DFT results

Ni6PdIr2Mn3 in Pmm2 was studied in PET-OMat-S (machine-learned potential), where its B_0 equals 173 GPa. AlNiAuMn in Pmmm was studied in PET-OMat-S (machine-learned potential) (remark: not the ground state), where its B_0 equals 115 GPa. Ni2Fe2Co3Mn in P-4m2 was studied in DFT (LDA) (remark: not the ground state; doubtful), where its B_0 equals 239 GPa. Within DFT (r2SCAN), ZnIr4Ca2Ge3 in P-4m2 is found to have a B_0 of 148 GPa. Ba2AgLiTe2F2 in P-4m2 was studied in SevenNet-l3i5 (machine-learned potential), where its B_0 equals 39 GPa. cubic LaH2 was studied in hybrid DFT (HSE06), where its B_0 equals 66 GPa. When it is measured, the bulk modulus is 66.7 GPa (at room temperature, by high-pressure x-ray diffraction). InTe2 in P-3m1 was studied in hybrid DFT (HSE06), where its B_0 equals 50 GPa. Within r2SCAN+D3(BJ), ZrP2O6H2 in P-3m1 (on the lattice of ZrP2O6F2) is found to have a B_0 of 28 GPa. Within DFT-PBEsol, Ba2Pt6Si in C2/m is found to have a B_0 of 135 GPa. Co2Mn3 in C2/c was studied in MEAM (force field), where its B_0 equals 167 GPa. Within PET-OMAD-S (machine-learned potential), AlGa2As2P in P3m1 is found to have a B_0 of 69 GPa. Within PET-OMat-S (machine-learned potential), W3HfN2 in P4mm is found to have a B_0 of 288 GPa.